First-principles data

| Crystal | Space group | Case | experiment | Theory | Remark | Result |
|---|---|---|---|---|---|---|
| massicot (lead(II) oxide) | - | neutral Cu interstitial, Pb-rich environment, 32 atoms per supercell | - | rVV10 | - | formation energy 2.29 eV |
| ordered FeTe0.5Se0.5(11-20) | R-3m, No. 166 | film 5.5 angstroms in thickness | - | PBEsol | doubtful | surface energy 0.86 J/m² |
| PtNiSi2 | Pmn21, No. 31 | Al-on-Ni substitution, 1 out of 8 | - | PET-OMat-S (machine-learned potential) | - | substitution energy 1.40 eV |
| ScMnAu4(010) | C2/m, No. 12 | film 5.4 angstroms in thickness | - | PBE | - | surface energy 1.36 J/m² |
| HgSiN2 | R3m | Ge substituting for Si, 1 in 7 | - | SCAN | doubtful: the average over energy may be far from the value at the Fermi level itself, and can even change the other way | density of states within about 0.4 eV of the Fermi level 0.085 states/eV per atom |
| Ba3GeO5 | I4/mcm | - | - | PBEsol | - | volume 16.8 Å³ per atom |
| BiSbSe2Te | Cm, No. 8 | S-on-Se substitution (site 1 of 4), 1 out of 12 | - | r2SCAN+D3(BJ) | - | substitution energy 0.01 eV |
| silica(110) | I-4, No. 82 | film 18.8 angstroms in thickness | SiO2 (amorphous): electron affinity 0.9 eV (298 K) | PBE0@PBE | - | electron affinity 3.55 eV |
| YInGa2Al2N6 | P1, No. 1 | - | - | MACE-MPA-0+D3(BJ) (machine-learned potential) | - | formation energy -1.00 eV per atom |
| zinc-blende Si0.5Ge0.5(110) | - | slab thickness 9.9 Å, H-passivated | - | HSE06@PBE | - | ionization energy 4.86 eV |
| fluorite-type nickel disilicide | - | Ge-on-Si substitution, 1 out of 16 | - | PBE | - | lattice constant a 5.464 Å; mean distance from the doped site to its 4 nearest neighbours 2.410 Å; change in volume per atom 1.124 % |
| B-tantala(001) | - | film 10.7 angstroms in thickness | bulk Ta2O5 (phase not stated): band gap 4.2 eV (300 K) | r²SCAN | - | calculated band gap 3.32 eV |
| CdO | Fm-3m | - | - | PBEsol | - | density of states within about 0.4 eV of the Fermi level 0.298 states/eV per atom |
| ScTaInC | P63mc, No. 186 | neutral Sc on the Ta site, biaxially strained by +0.8% in the (0001) plane, cell of 32 atoms | - | PBE | - | density of states within about 0.4 eV of the Fermi level 0.357 states/eV per atom |
| HfSeS | P2/m, No. 10 | - | - | LDA | - | calculated band gap 0.27 eV |
| ScCu3In2O6(010) | C2/m, No. 12 | film 4.9 angstroms in thickness | - | r2SCAN+D3(BJ)-ATM | - | ionization energy 4.54 eV |
| ordered In0.5Ga0.5As0.5Sb0.5(11-20) | P3m1, No. 156 | film 4.3 angstroms in thickness | - | PBE+D3 | - | electron affinity 3.76 eV |
| ordered Mg0.4Zn0.6O(100) | C2/m, No. 12 | film 10.2 angstroms in thickness | - | PBE | - | mean distance to the nearest neighbour 2.076 Å; distance between the film's outermost nuclei 9.470 Å; shortest distance between two atoms 2.014 Å |
| ordered Al0.25Ga0.75P0.25As0.5Sb0.25 | Cm, No. 8 | - | - | GFN1-xTB (tight binding) | - | bulk modulus 61 GPa |
| ThCu2 | P6/mmm, No. 191 | - | - | r2SCAN+rVV10 | - | density of states within about 0.4 eV of the Fermi level 0.652 states/eV per atom |
| titanium dioxide(010) | Pnma, No. 62 | film 7.5 angstroms in thickness | TiO2 (rutile, P42/mnm): mean surface energy 2.2 J/m² (anhydrous surface) | PBEsol | doubtful: it includes the strain energy of another functional's geometry | surface energy 0.44 J/m² |
| GeSiO4 | Cmmm | (010) surface, 6.1 Å film | - | PBEsol | - | mean distance to the nearest neighbour 1.778 Å; distance between the film's outermost nuclei 5.599 Å; shortest distance between two atoms 1.689 Å |
| Bi3SbTe6 | Pm, No. 6 | two-dimensional crystal, number of layers: 2 | - | HSE06 | - | calculated smallest direct gap 0.826 eV |
| CeZrO2S2 | R3m | sheet, 1 layer | - | SevenNet-l3i5+D3(BJ) (machine-learned potential) | - | cleavage energy 0.31 J/m² |
| HfTaNb4N6 | Pm, No. 6 | O-on-N substitution (next to 1 Hf, 3 Nb and 2 Ta), 1 out of 12 | - | PBE | doubtful: it includes the strain energy of another functional's geometry | substitution energy -0.83 eV |
| YBiI6 | R3, No. 146 | - | - | PBE+D3(BJ) | - | electron effective mass 2.01 electron masses |
| TaWO4 | I41md, No. 109 | - | - | PBE | - | density of states within about 0.4 eV of the Fermi level 0.312 states/eV per atom |
| PtNi3Al4(110) | P4/mmm, No. 123 | film 10.2 angstroms in thickness | - | PBEsol | - | mean distance to the nearest neighbour 2.461 Å; distance between the film's outermost nuclei 8.450 Å; shortest distance between two atoms 2.373 Å |
| AlAsO4 | I-4 | - | - | LDA | doubtful | hole mass (harmonic mean over directions) 8.003 m_e |
| α-SnSe | Pnma | sheet, 1 layer | SnSe (orthorhombic (GeS-type, Pnma)): ionisation energy 4.92 eV ((100) face, XPS secondary cut-off) | r2SCAN+rVV10 | - | ionization energy 4.62 eV |
| CrMoCN | P3m1 | - | - | PBE | doubtful | lowest optical phonon at the zone centre (negative if imaginary) 221.2 cm⁻¹ |
| AuCuAl2 | P21/m, No. 11 | Pd-on-Au substitution, 1 out of 8 | - | SevenNet-0 (machine-learned potential) | - | substitution energy -0.86 eV |